compound; space group; system; functional; result; experiment
LuAg16Ga7Al8Se32; No. 82; -; HSEsol; "calculated band gap with spin-orbit coupling 1.79 eV; density 5.47 g/cm³; energy above competing phases 16 meV/atom"; -
calcite-type TiBO3; -; -; r²SCAN+rVV10; bulk modulus 197 GPa; -
lead hafnium zirconium oxide Pb2HfZrO6; No. 146; -; DFT-r2SCAN; volume 14.4 Å³/atom; -
barium iridium silicide BaIrSi; No. 129; -; r²SCAN+rVV10; "density 7.18 g/cm³; energy above competing phases -30 meV/atom; states at Fermi level 0.43 per eV per atom"; -
TaNb2O7F; No. 65; -; DFT-HSE06; volume 12.0 Å³/atom; -
Hg3BeSe4; I-42m; -; r²SCANh; formation energy -0.44 eV/atom; -
scheelite-type EuMoO4; -; -; r²SCANh; net magnetic moment 1.17 μB/atom; -
AgSnF6; P-1; -; DFT-r2SCAN; volume 14.5 Å³/atom; volume = 14.73 Å³/atom (diffraction)
Sr10Fe10O27; Pmm2; -; DFT-r2SCAN; "shear modulus 80 GPa; Young's modulus 203 GPa"; -
Y6GaTe2S3; No. 12; (131) slab; r²SCAN+rVV10; surface energy 0.77 J/m2; -
Ag2ZnGeTe2S2; C2; -; DFT-HSE06; calculated band gap 0.98 eV; -
Bi11Sc12NbO48; C2; -; r²SCANh; net magnetic moment 0.00 μB/atom; -